Calculated properties

| Crystal | Space group | Case | Functional | Remark | Result | observed |
|---|---|---|---|---|---|---|
| Pb2Bi2Se5 | P-3m1 | - | PBE0 | - | calculated maximum bandgap in the neighbourhood of the Fermi energy 1.508 eV; calculated electronic gap between occupied and empty levels 1.508 eV | - |
| HfSn3S5Se3 | Pm | - | DD-PBE0 | - | calculated maximum bandgap in the neighbourhood of the Fermi energy 1.042 eV; calculated electronic gap between occupied and empty levels 1.042 eV | - |
| majindeite (Mg2Mo3O8) | - | Ag_{Mg} center (6-fold site), 1 in 4 | TASK | doubtful: a label or description may not fit the structure that was computed | calculated maximum bandgap in the neighbourhood of the Fermi energy 0.872 eV; calculated electronic gap between occupied and empty levels 0.000 eV | - |
| theta-Al2O3 | - | - | HSE12 | - | calculated maximum bandgap in the neighbourhood of the Fermi energy 7.248 eV; calculated electronic gap between occupied and empty levels 7.248 eV | band gap = 7.4 eV (θ) |
| B2NP | P-4m2 | neutral B_{P} center, 64-atom cell | sX-LDA | doubtful: the k-points may have missed a band edge, or a crossing of bands | calculated maximum bandgap in the neighbourhood of the Fermi energy 0.462 eV; calculated electronic gap between occupied and empty levels 0.462 eV | - |
| GaSi3C3N | Pm | neutral V_{Ga} center, 32-atom cell | TM | - | calculated maximum bandgap in the neighbourhood of the Fermi energy 1.409 eV; calculated electronic gap between occupied and empty levels 0.000 eV | - |
| magnesium lead tin sulfide (MgPb3SnS5) | Cm | neutral Pb_{i} center, 30-atom cell | r2SCAN | - | calculated maximum bandgap in the neighbourhood of the Fermi energy 0.547 eV; calculated electronic gap between occupied and empty levels 0.547 eV | - |
| In4Ga2PAs5 | C2 | - | HSE06 | - | calculated maximum bandgap in the neighbourhood of the Fermi energy 0.701 eV; calculated electronic gap between occupied and empty levels 0.701 eV | - |
| β-ZnMoO4 | - | Si_{Mo} center, 1 in 4 | HSE06 | - | calculated maximum bandgap in the neighbourhood of the Fermi energy 2.570 eV; calculated electronic gap between occupied and empty levels 2.570 eV; total magnetic moment per cell 2 Bohr magnetons; max. atomic spin moment ms 0.734 Bohr magnetons | undoped ZnMoO4 (P2/c): band gap = 3.17 eV (powder, diffuse reflectance) |
| MgGeAs2 | I-42d | Ga_{Mg} center, 1 in 8 | mBJ | - | calculated maximum bandgap in the neighbourhood of the Fermi energy 1.049 eV; calculated electronic gap between occupied and empty levels 0.000 eV | - |
| BiAt | C2/m | neutral V_{Bi} center (5-fold site), 24-atom cell | HSE06+D3(BJ) | - | calculated maximum bandgap in the neighbourhood of the Fermi energy 0.632 eV; calculated electronic gap between occupied and empty levels 0.000 eV | - |
| Zn7S6Te | P1 | Cl substituting for S (site 5 of 6), 1 in 12 | optB88-vdW | - | calculated maximum bandgap in the neighbourhood of the Fermi energy 0.790 eV; calculated electronic gap between occupied and empty levels 0.000 eV | - |